Crystal  Symmetry  Case  measured  Method  Remark  Result
HgMnS2  P3m1, trigonal  -  -  DFT-PBEsol  not the ground state  mean atomic volume 23.2 A^3/atom
MnCoPd3Pt3  P-4m2  -  -  DFT (LDA)  -  net magnetization 0.89 μ_B/atom
NiCu5  P4/mmm  -  -  DFT-PBEsol  -  mean atomic volume 11.2 A^3/atom
BaSrZrTiO6  Pmm2  +1.5% uniaxial strain along [001]  -  DFT-PBEsol  doubtful  hole effective mass (harmonic mean over directions) 1.288 m_e
Nb2HfN3  P2/m, monoclinic  under 15 GPa pressure  -  DFT (r2SCAN)  -  mean atomic volume 10.5 A^3/atom
Ge2SiN4  I-42d, tetragonal  +2% biaxial strain parallel to (001), zero out-of-plane strain  -  DFT-PBE  -  calculated minimum direct band gap 1.791 eV
GeNbO3  Amm2, orthorhombic  -  -  SevenNet-0 (machine-learned potential)  -  lowest zone-centre optic mode frequency (negative when imaginary) -139.7 cm^-1
Ce2YScO6  P3m1  -  -  SevenNet-0 (machine-learned potential)  -  mean atomic volume 14.1 A^3/atom
ordered GaTe0.5S0.5  Ima2, orthorhombic  -1.5% (001) biaxial strain  -  PET-OMat-S (machine-learned potential)  -  ΔE vs. the undeformed cell 1.565 meV/atom; half-trace of the in-plane stress tensor (compression negative) -0.572 GPa
InPt2YP  P4/nmm, tetragonal  -  -  DFT (LDA)  -  density of states within about 0.2 eV of the Fermi energy 0.657 states/eV per atom
W2MoO9  Cmmm  -3% biaxial strain in the (001) plane  -  HSE06@PBE  -  calculated band gap 1.88 eV
NbTiN2  P4/mmm, tetragonal  -  -  rSCAN  -  density of states within about 0.2 eV of the Fermi energy 0.472 states/eV per atom
cubic calcium ruthenium trioxide  Pm-3m, cubic  in the SrRuO3 lattice  -  rSCAN  -  net magnetization 0.43 μ_B/atom
lithium niobate  P21/c, monoclinic  -  LiNbO3 (R3c): smallest direct gap 4.12 eV (optical absorption)  DFT-PBEsol  -  calculated minimum direct band gap 3.442 eV
Bi2SnInCu2Pd2  P3m1, trigonal  [1-100], [0001] shear strain component = +1.12%  -  DFT (LDA)  -  density of states within about 0.2 eV of the Fermi energy 0.347 states/eV per atom; ΔE vs. the undeformed cell 0.424 meV/atom; τ_shear 0.606 GPa
ordered Si0.25Ge0.75  P3m1, trigonal  -0.75% (0001) biaxial strain  -  DFT (LDA)  -  ε_zz (z normal to the (0001) plane) 0.259 %
titanium dioxide  P42/nmc, tetragonal  -  TiO2 (P42/mnm): volume 10.41 Å³/atom (diffraction)  DFT-PBE  -  mean atomic volume 10.2 A^3/atom
ordered Hg0.5Zn0.5Te  P3m1, trigonal  -  -  DFT-PBE  -  mean atomic volume 33.1 A^3/atom
TeMoO6  P4mm, tetragonal  -  -  MACE-MPA-0 (machine-learned potential)  -  elastic stiffness constant C44 56.52 GPa; Poisson's ratio (Voigt–Reuss–Hill average) 0.250; polycrystalline longitudinal sound velocity 7.586 km s⁻¹; S-wave velocity of the polycrystalline material 4.382 km s⁻¹; θ_D from elastic constants 597.8 K
Sn6C5Ge  P3m1  -  -  SevenNet-0 (machine-learned potential)  -  formation energy per atom 0.71 eV/atom
GaOsCa2O6  Fm-3m, cubic  -  -  r²SCAN+D3(BJ)  not the ground state; doubtful: it includes the strain energy of another functional's geometry  formation energy per atom -2.25 eV/atom
SrHfO3  Pnma  -  SrHfO3 (Pnma): band gap 6.1 eV (film, spectroscopic ellipsometry)  MS2  -  calculated band gap 4.41 eV
Sn4NbSc  F222, orthorhombic  -  -  DFT-PBEsol  -  density of states within about 0.2 eV of the Fermi energy 0.411 states/eV per atom
SnGeSi2O8  Pm  -  -  DFT-PBEsol  -  CBM effective mass 0.33 m_e